Simulation summary

marcasite-type OsSb₂; GGA-PBEsol; volume: 21.3 Å³ per atom; vs expt.: volume 20.95 Å³/atom (diffraction)
beta-TeO₃, pressurized to 10 GPa; GGA-PBE; volume: 11.1 Å³ per atom; vs expt.: TeO3 (R-3c) at ambient pressure: volume 11.35 Å³/atom (diffraction)
Ti2V3MoN6 (P3m1); GGA-PBE; volume: 9.2 Å³ per atom
Hf₃Te₄ (No. 166); r²SCAN; density of states within about 0.2 eV of the Fermi level: 0.680 states/eV per atom
Bi₂Te₃ (No. 166), (0001) in-plane biaxial strain of +1%; PBE+D3(BJ); energy relative to the unstrained cell: 1.163 meV/atom; mean in-plane stress, positive in tension: 0.615 GPa
ordered Ge₀.₅Si₀.₅O₂ (No. 65), lattice parameters set to SnSiO₄ values; GGA-PBE; theoretical smallest direct gap: 1.141 eV
ordered Sn₀.₀₆₂₅Si₀.₄₃₇₅Ge₀.₅ (No. 8), (100)-plane biaxial strain: +2.4%, cell clamped out of plane; GFN1-xTB (tight binding); hole mass (harmonic mean over directions): 0.189 m_e; energy relative to the unstrained cell: 13.98 meV/atom; mean in-plane stress, positive in tension: 3.665 GPa
ordered NaTa₀.₅Nb₀.₅O₃ (No. 15); MACE-MPA-0 (machine-learned potential); lowest optical phonon at the zone centre (negative if imaginary): 24.19 cm⁻¹
NbSe₂, isolated sheet; GGA-PBE; work function: 5.57 eV
elpasolite K₂NaAlF₆, (111)-plane biaxial strain: +2%, cell clamped out of plane; GGA-PBEsol; theoretical band gap: 6.77 eV
YGaSc₂Al₂N₆ (No. 5), pressurized to 2 GPa; GGA-PBE; volume: 10.8 Å³ per atom
CuGe₂ (No. 69); GGA-PBEsol; formation energy: 0.09 eV per atom
hcp Cu (P63/mmc); DFT-LDA; volume: 10.8 Å³ per atom; vs expt.: Cu (Fm-3m): volume 11.81 Å³/atom (diffraction)
PbTi₂HfO₆ (No. 123); GGA-PBE; elastic constant C44: 18.00 GPa; Poisson's ratio (Hill average): 0.407; longitudinal speed of sound in a polycrystal: 5.025 km/s; transverse speed of sound in a polycrystal: 1.989 km/s; elastic Debye temperature: 294.8 K
CsO3Cl (Pmn21), +4.5% biaxial strain in the (100) plane, other dimensions held; HSE06@PBE; theoretical band gap: 7.01 eV
Sr2ZrPbO6 (P4/mmm); WC (remark: without LO-TO splitting); highest zone-center phonon: 784 cm⁻¹